Calculated properties

[PBEsol] Ba2PdAuP2 [P-6m2, no. 187], external pressure of 4 GPa (remark: without LO-TO splitting): highest zone-center phonon frequency = 291 cm⁻¹
[PBEsol] Ni2Cu2Sn [I4mm, no. 107] (remark: without LO-TO splitting): highest zone-center phonon frequency = 234 cm⁻¹
[PET-OMat-S (machine-learned potential)] Mg2Zn5S7 [R3m, no. 160] (remark: without LO-TO splitting): highest zone-center phonon frequency = 389 cm⁻¹
[HSE06] Y4NO3 [Pm-3m] (remark: without LO-TO splitting): highest zone-center phonon frequency = 428 cm⁻¹
[PBEsol] HgTe [F-43m, no. 216], ε_biax = -3% in the (001) plane (remark: without LO-TO splitting): highest zone-center phonon frequency = 121 cm⁻¹ [expt.: HgTe (zinc blende, F-43m): highest zone-centre phonon 116 cm⁻¹ (film, 1.5 K, resonant Raman scattering)]
[rVV10] Sn2Bi2STe4 [P-3m1] (remark: without LO-TO splitting): highest zone-center phonon frequency = 175 cm⁻¹
[PBEsol] Ta5Ru [Cmmm, no. 65], ε_[100] = +4.5%, uniaxial (remark: without LO-TO splitting): highest zone-center phonon frequency = 200 cm⁻¹
[PET-OMAD-S (machine-learned potential)] Zr2Si [I4/mcm, no. 140] (remark: without LO-TO splitting): highest zone-center phonon frequency = 323 cm⁻¹
[PBEsol] CsBaIrH6 [F-43m, no. 216] (remark: without LO-TO splitting): highest zone-center phonon frequency = 1990 cm⁻¹
[HSE06] CaY2F8 [C2/m, no. 12] (remark: without LO-TO splitting): highest zone-center phonon frequency = 521 cm⁻¹
[r2SCAN] TlMnF6 [R-3], on the lattice of TlCoF6 (remark: doubtful: the run may have ended in a false, metastable or unconverged electronic or spin state; without LO-TO splitting): highest zone-center phonon frequency = 590 cm⁻¹
[PET-OMAD-S (machine-learned potential)] InAsS [P2_1/m, no. 11] (remark: without LO-TO splitting): highest zone-center phonon frequency = 265 cm⁻¹
[PBEsol] Pb2Ge2STe3 [R3m, no. 160], ε_biax = +1.2% in the (0001) plane (remark: without LO-TO splitting): highest zone-center phonon frequency = 192 cm⁻¹
[PBEsol] Ag3Co4Si4 [I-43m, no. 217] (remark: without LO-TO splitting): highest zone-center phonon frequency = 539 cm⁻¹
[PBEsol] ZrCu2Si2 [I4/mmm, no. 139] (remark: without LO-TO splitting): highest zone-center phonon frequency = 532 cm⁻¹
[SevenNet-l3i5 (machine-learned potential)] YScAu2Ge2 [P3m1, no. 156] (remark: without LO-TO splitting): highest zone-center phonon frequency = 182 cm⁻¹
[r2SCAN] Na3H2At [I4/mmm, no. 139], ε_biax = -2% in the (001) plane (remark: without LO-TO splitting): highest zone-center phonon frequency = 773 cm⁻¹
[PBEsol] In4Al2PSb5 [P3m1, no. 156] (remark: without LO-TO splitting): highest zone-center phonon frequency = 402 cm⁻¹
[HSE06] FePd2Cu [P4/mmm, no. 123], ε_[001] = -1.5%, uniaxial (remark: doubtful: the cells may be in different spin or electronic states, so their differences needn't come from the stated change; without LO-TO splitting): highest zone-center phonon frequency = 236 cm⁻¹
[r2SCAN] YSc5WO12 [P1, no. 1], ε_biax = -2% in the (001) plane (remark: without LO-TO splitting): highest zone-center phonon frequency = 852 cm⁻¹
[r²SCAN+D3(BJ)] InSe [C2/m, no. 12] (remark: without LO-TO splitting): highest zone-center phonon frequency = 233 cm⁻¹ [expt.: InSe (gamma (layered), R3m): highest zone-centre phonon 227 cm⁻¹ (Raman)]
[PBEsol] WNi2 [Immm], +2% biaxial strain in the (001) plane (remark: without LO-TO splitting): highest zone-center phonon frequency = 274 cm⁻¹
[PET-MAD-S 1.6 (machine-learned potential)] La2Rh [R-3m], -1.6% biaxial strain in the (0001) plane (remark: without LO-TO splitting): highest zone-center phonon frequency = 141 cm⁻¹
[PBEsol] LuTaSe4 [P2/c, no. 13], ε_[010] = -2%, uniaxial (remark: without LO-TO splitting): highest zone-center phonon frequency = 268 cm⁻¹